Simulation summary

formula & symmetry & method & result & expt. \\
\hline
Mo2WAl3O12 & C2/m & r2SCAN & density 5.984 g/cm³; mean distance to the nearest neighbour 1.882 Å; lattice constant a 8.523 Å; lattice constant b 6.641 Å; lattice constant c 6.940 Å; β of the conventional cell 113.6 ° & - \\
La$_{6}$Ga$_{2}$BC & No. 8 & r2SCAN & density 6.036 g/cm³; mean distance to the nearest neighbour 2.674 Å; lattice constant a 15.72 Å; lattice constant b 3.913 Å; lattice constant c 8.929 Å; β of the conventional cell 93.84 ° & - \\
ordered Co$_{2}$AlSi$_{0.5}$Ge$_{1.5}$ & No. 8 & r2SCAN & density 6.910 g/cm³; mean distance to the nearest neighbour 2.338 Å; lattice constant a 11.64 Å; lattice constant b 3.978 Å; lattice constant c 6.899 Å; β of the conventional cell 126.3 ° & - \\
ordered HfSi$_{0.25}$Ge$_{0.75}$ & No. 221 & r2SCAN & density 10.18 g/cm³; mean distance to the nearest neighbour 2.695 Å; lattice constant a 5.391 Å; mean distance from Si to its 6 nearest neighbours 2.695 Å; mean distance from Ge to its 6 nearest neighbours 2.695 Å & - \\
AgBi$_{3}$Te$_{4}$ & No. 139 & r2SCAN & density 8.089 g/cm³; mean distance to the nearest neighbour 3.108 Å; lattice constant a 6.397 Å; lattice constant c 12.49 Å; mean distance from Bi to its 6 nearest neighbours 3.180 Å & - \\
Al$_{2}$In$_{4}$N$_{4}$SbP & No. 8 & r2SCAN & density 5.660 g/cm³; mean distance to the nearest neighbour 2.088 Å; lattice constant a 6.512 Å; lattice constant b 10.66 Å; lattice constant c 6.506 Å; β of the conventional cell 110.3 ° & - \\
Nb$_{2}$VGe$_{6}$ & No. 21 & r2SCAN & density 7.936 g/cm³; mean distance to the nearest neighbour 2.622 Å; lattice constant a 4.901 Å; lattice constant b 8.565 Å; lattice constant c 6.705 Å; mean distance from Nb to its 10 nearest neighbours 2.777 Å & - \\
ordered Mg$_{0.25}$Cd$_{0.75}$TiN$_{2}$ & No. 1 & HSE06 & density 5.118 g/cm³; mean distance to the nearest neighbour 1.985 Å; lattice constant a 5.417 Å; lattice constant b 5.818 Å; lattice constant c 6.848 Å; mean distance from Cd to its 4 nearest neighbours 2.270 Å & - \\
ordered SrYCuSe$_{0.5}$S$_{0.5}$Te$_{2}$ & No. 38 & r2SCAN & density 5.609 g/cm³; mean distance to the nearest neighbour 2.690 Å; lattice constant a 10.67 Å; lattice constant b 4.257 Å; lattice constant c 14.37 Å; mean distance from Se to its 2 nearest neighbours 2.519 Å & - \\
ordered AlSb$_{0.5}$P$_{0.5}$ & No. 122 & HSE06 & density 3.328 g/cm³; mean distance to the nearest neighbour 2.453 Å; lattice constant a 10.00 Å; lattice constant c 8.249 Å; mean distance from P to its 4 nearest neighbours 2.428 Å; mean distance from Sb to its 4 nearest neighbours 2.618 Å & - \\
Cu2SiSe3 & Cmc21 & HSE06 & density 5.163 g/cm³; mean distance to the nearest neighbour 2.314 Å; lattice constant a 11.63 Å; lattice constant b 6.771 Å; lattice constant c 6.403 Å; mean distance from Se to its 4 nearest neighbours 2.393 Å & Cu2SiSe3 (β, monoclinic, Cc): density = 5.237 g/cm³ (X-ray density) \\
BaGaGeSb$_{3}$ & No. 11 & r2SCAN & density 5.557 g/cm³; mean distance to the nearest neighbour 2.850 Å; lattice constant a 9.345 Å; lattice constant b 4.395 Å; lattice constant c 9.484 Å; β of the conventional cell 98.27 ° & - \\
Zn4SbPN6 & Cm & PBEsol & density 5.931 g/cm³; mean distance to the nearest neighbour 1.845 Å; lattice constant a 5.588 Å; lattice constant b 9.622 Å; lattice constant c 5.190 Å; β of the conventional cell 90.48 ° & - \\
MgZnHg$_{4}$Se$_{6}$ & No. 8 & PBEsol & density 6.926 g/cm³; mean distance to the nearest neighbour 2.546 Å; lattice constant a 7.371 Å; lattice constant b 12.76 Å; lattice constant c 7.373 Å; β of the conventional cell 109.2 ° & - \\
Cs$_{2}$AsP$_{2}$ & No. 12 & HSE06 & density 3.499 g/cm³; mean distance to the nearest neighbour 2.781 Å; lattice constant a 9.591 Å; lattice constant b 10.26 Å; lattice constant c 9.055 Å; β of the conventional cell 121.0 ° & - \\
Ba$_{6}$Mg$_{6}$As$_{5}$PH$_{6}$ & No. 157 & HSE06 & density 4.326 g/cm³; mean distance to the nearest neighbour 2.275 Å; lattice constant a 7.766 Å; lattice constant c 10.15 Å; mean distance from As to its 3 nearest neighbours 2.631 Å; mean distance from P to its 3 nearest neighbours 2.567 Å & - \\
Ta2MnCuPt12 & I4/mmm & r2SCAN & density 19.25 g/cm³; mean distance to the nearest neighbour 2.755 Å; lattice constant a 5.591 Å; lattice constant c 15.57 Å; mean distance from Mn to its 12 nearest neighbours 2.792 Å; mean distance from Cu to its 12 nearest neighbours 2.785 Å & - \\
quadruple perovskite Cu$_{3}$AgV$_{4}$O$_{12}$ & - & r2SCAN & density 6.055 g/cm³; mean distance to the nearest neighbour 1.952 Å; lattice constant a 7.248 Å; mean distance from Cu to its 4 nearest neighbours 1.962 Å; mean distance from Ag to its 4 nearest neighbours 2.596 Å & a = 7.279 Å (300 K, diffraction) \\
Si$_{3}$Ge$_{4}$ & No. 12 & r2SCAN & density 4.134 g/cm³; mean distance to the nearest neighbour 2.391 Å; lattice constant a 13.04 Å; lattice constant b 3.934 Å; lattice constant c 11.79 Å; β of the conventional cell 95.78 ° & - \\
Zr4Mo3WSi4 & C2/m & r2SCAN & density 7.628 g/cm³; mean distance to the nearest neighbour 2.689 Å; lattice constant a 5.372 Å; lattice constant b 14.33 Å; lattice constant c 5.368 Å; β of the conventional cell 91.32 ° & - \\
ZrO$_{2}$ & No. 60 & HSE06 & density 5.507 g/cm³; mean distance to the nearest neighbour 2.043 Å; lattice constant a 4.961 Å; lattice constant b 5.727 Å; lattice constant c 5.231 Å; mean distance from Zr to its 6 nearest neighbours 2.106 Å & ZrO2 (monoclinic, P21/c): density = 5.65 g/cm³ \\
CoRh$_{3}$As$_{4}$P$_{4}$ & No. 1 & HSE06 & density 7.109 g/cm³; mean distance to the nearest neighbour 2.286 Å; lattice constant a 5.857 Å; lattice constant b 5.851 Å; lattice constant c 5.899 Å; mean distance from Rh to its 7 nearest neighbours 2.440 Å & - \\
CuCoTiSe$_{4}$ & No. 74 & r2SCAN & density 5.958 g/cm³; mean distance to the nearest neighbour 2.399 Å; lattice constant a 7.156 Å; lattice constant b 7.366 Å; lattice constant c 10.28 Å; mean distance from Ti to its 6 nearest neighbours 2.544 Å & - \\
Sc2Pt10SiGe & I4/mmm & r2SCAN & density 16.00 g/cm³; mean distance to the nearest neighbour 2.570 Å; lattice constant a 5.612 Å; lattice constant c 14.12 Å; mean distance from Si to its 8 nearest neighbours 2.472 Å; mean distance from Ge to its 8 nearest neighbours 2.504 Å & - \\
Na$_{2}$CdCl$_{4}$ & No. 65 & PBEsol & density 2.872 g/cm³; mean distance to the nearest neighbour 2.674 Å; lattice constant a 7.979 Å; lattice constant b 11.20 Å; lattice constant c 3.883 Å; mean distance from Cl to its 4 nearest neighbours 2.736 Å & - \\
V$_{3}$N$_{5}$ & No. 63 & r2SCAN & density 4.411 g/cm³; mean distance to the nearest neighbour 1.841 Å; lattice constant a 3.685 Å; lattice constant b 9.516 Å; lattice constant c 9.572 Å; mean distance from V to its 6 nearest neighbours 1.964 Å & - \\
Np$_{4}$SO$_{3}$ & No. 221 & PBEsol & density 13.98 g/cm³; mean distance to the nearest neighbour 2.481 Å; lattice constant a 4.962 Å; mean distance from S to its 6 nearest neighbours 2.481 Å; mean distance from O to its 6 nearest neighbours 2.481 Å & - \\
Ba$_{5}$As$_{2}$P & No. 40 & r2SCAN & density 4.836 g/cm³; mean distance to the nearest neighbour 3.298 Å; lattice constant a 7.734 Å; lattice constant b 9.421 Å; lattice constant c 16.35 Å; mean distance from As to its 7 nearest neighbours 3.405 Å & - \\
ordered Hf$_{0.5}$Ti$_{1.5}$Ni$_{2}$GaBi & No. 5 & HSE06 & density 9.106 g/cm³; mean distance to the nearest neighbour 2.460 Å; lattice constant a 8.289 Å; lattice constant b 11.74 Å; lattice constant c 5.860 Å; β of the conventional cell 134.5 ° & - \\
MgGaVS$_{3}$Se & No. 8 & r2SCAN & density 3.243 g/cm³; mean distance to the nearest neighbour 2.318 Å; lattice constant a 10.88 Å; lattice constant b 7.760 Å; lattice constant c 7.762 Å; β of the conventional cell 90.66 ° & - \\
Sr$_{2}$CuS$_{3}$ & No. 71 & r2SCAN & density 3.915 g/cm³; mean distance to the nearest neighbour 2.535 Å; lattice constant a 4.073 Å; lattice constant b 4.669 Å; lattice constant c 14.94 Å; mean distance from S to its nearest neighbour 2.312 Å & - \\
Mg$_{5}$Zr$_{3}$Ta & No. 44 & r2SCAN & density 4.820 g/cm³; mean distance to the nearest neighbour 2.971 Å; lattice constant a 3.881 Å; lattice constant b 10.15 Å; lattice constant c 10.07 Å; mean distance from Zr to its 12 nearest neighbours 3.146 Å & - \\